Simulation summary

With HSE06@PBE, we obtain for cubic SrF2 (Fm-3m) (-1.6% biaxial strain in the (001) plane) a calculated band gap E_g of 9.13 eV.
With mBJ, we obtain for wurtzite CdS (P63mc) a calculated band gap E_g of 2.74 eV. In the lab, CdS (P63mc) shows a band gap of 2.4 eV (greenockite).
With DFT-PBE, we obtain for tetragonal SrRh2P2 (I4/mmm, tetragonal) a calculated band gap E_g of 0.00 eV.
With PBE0, we obtain for cubic thallium monobromide (Fm-3m, cubic) (at the lattice parameters of TlCl) a calculated band gap E_g of 2.70 eV. In the lab, unstrained TlBr (Pm-3m) shows a band gap of 2.7 eV.
Calculations on wurtzite beryllium telluride (P63mc, hexagonal) with DFT-HSE06 yield a calculated band gap E_g of 2.88 eV. As measured, BeTe (zinc blende, F-43m) has a band gap of 2.8 eV (300 K, indirect, optical reflection).
Calculations on tetragonal ordered Mg0.5Hg0.5S (P-4m2, tetragonal) with DFT-PBE yield a calculated band gap E_g of 1.15 eV.
With HSE06@PBE, we obtain for CuAu-ordered InGaP2 (P-4m2) (+2% biaxial strain in the (001) plane) a calculated band gap E_g of 1.61 eV. Experiment gives unstrained Ga0.5In0.5P (alloy, F-43m) a band gap of 1.9 eV (298 K, direct, random alloy (disordered Ga/In)).
With GW (G₀W₀@PBE), we obtain for zinc-blende CdTe (F-43m) a calculated band gap E_g of 1.48 eV. When it is measured, the band gap is 1.44 eV (298 K).
With DFT-PBEsol, we obtain for wurtzite gallium mononitride (P63mc, hexagonal) (at 9 GPa) a calculated band gap E_g of 2.18 eV. In the lab, GaN (P63mc) at ambient pressure shows a band gap of 3.4 eV (bulk).
With HSE06@PBE, we obtain for trigonal lead niobate (P-31m, trigonal) a calculated band gap E_g of 3.51 eV.
With DFT-PBE, we obtain for delafossite copper aluminum dioxide (R-3m, rhombohedral) a calculated band gap E_g of 1.79 eV.
Calculations on trigonal CaGaSiH (P3m1, trigonal) with GW (G₀W₀@PBE) yield a calculated band gap E_g of 0.65 eV.
Calculations on rhombohedral LiNCO (R3m, rhombohedral) with HSE06@PBE yield a calculated band gap E_g of 6.26 eV.
Calculations on wurtzite aluminium nitride with DFT-HSE06 yield a calculated band gap E_g of 5.54 eV. As measured, AlN (P63mc) has a band gap of 6.2 eV (2H, direct).
With optB88-vdW, we obtain for CsCl-type LuMg a calculated band gap E_g of 0.00 eV.
With DFT-PBEsol, we obtain for Ti2InC (P63/mmc) (at 7.5 GPa) a calculated band gap E_g of 0.00 eV. In experiments on Ti2InC (P63/mmc) at ambient pressure, the band gap is 0 eV (a metal, no gap).
With DFT-r2SCAN, we obtain for trigonal SrZn2Sb2 (P-3m1, trigonal) (biaxially strained by +4.5% in the (0001) plane, cell otherwise fixed) a calculated band gap E_g of 0.00 eV. In experiments on unstrained SrZn2Sb2 (P-3m1), the band gap is 0.27 eV (polycrystal, thermal gap from the Seebeck maximum).
With DFT-PBE, we obtain for rock-salt PbSe (Fm-3m) (-1% biaxial strain in the (111) plane) a calculated band gap E_g of 0.29 eV. In the lab, unstrained PbSe (Fm-3m) shows a band gap of 0.27 eV (powder, diffuse reflectance).
With LAK, we obtain for ceria (ceric oxide) (-1% isotropic strain within the (001) plane) a calculated band gap E_g of 2.18 eV. Experimentally, unstrained CeO2 (Fm-3m) has a band gap of 3.2 eV (approximate value).
Calculations on tetragonal MgZn2Se3 (I-4m2, tetragonal) with HSE06@PBE yield a calculated band gap E_g of 2.68 eV.
With WC, we obtain for CaC2-type lanthanum carbide a calculated band gap E_g of 0.00 eV. In experiments on it, the band gap is 0 eV (tI6 (CaC2 type), a metal, no gap).
Calculations on zinc-blende ZnS (F-43m, cubic) (biaxially strained by +2.4% in the (001) plane, cell otherwise fixed) with DFT-PBEsol yield a calculated band gap E_g of 1.84 eV. Experimentally, unstrained ZnS (cubic, F-43m) has a band gap of 3.8 eV (single crystal).
With DFT-PBEsol, we obtain for antifluorite dimagnesium silicide (-0.8% isotropic strain within the (001) plane) (remark: doubtful: the gap is so narrow that the bands may be crossed or inverted) a calculated band gap E_g of 0.06 eV. In experiments on unstrained Mg2Si (antifluorite, Fm-3m), the band gap is 0.77 eV (0 K, indirect).
With GW (G₀W₀@PBE), we obtain for orthorhombic silicon(IV) sulfide (-1.2% isotropic strain within the (100) plane) a calculated band gap E_g of 4.30 eV.
With DFT-r2SCAN, we obtain for cubic AuIn2 (Fm-3m, cubic) (at 8 GPa) a calculated band gap E_g of 0.00 eV. Experimentally, AuIn2 (Fm-3m) at ambient pressure has a band gap of 0 eV (a metal, no gap).
Calculations on C (Fd-3m) (at 9 GPa) with SCC-DFTB (tight binding) yield a calculated band gap E_g of 7.05 eV. As measured, C (diamond, Fd-3m) at ambient pressure has a band gap of 5.48 eV (298 K).
With AM05, we obtain for zinc-blende ZnSe (F-43m) (+2% biaxial strain in the (111) plane) a calculated band gap E_g of 1.08 eV. Experiment gives ZnSe (F-43m) a band gap of 2.7 eV (p-type).
Calculations on KLiSe (P4/nmm) with AM05 yield a calculated band gap E_g of 2.63 eV.
With GW (G₀W₀@PBE), we obtain for trigonal GaAl2As3 (P3m1, trigonal) a calculated band gap E_g of 1.82 eV.
Calculations on Na3As-type trilithium phosphide with DFT-HSE06 yield a calculated band gap E_g of 1.31 eV.
Calculations on macedonite (lead(II) titanate) (at 5 GPa) with DFT-HSE06 yield a calculated band gap E_g of 2.76 eV.
Calculations on Ru2Rh (P-3m1) with DFT-PBE yield a calculated band gap E_g of 0.00 eV.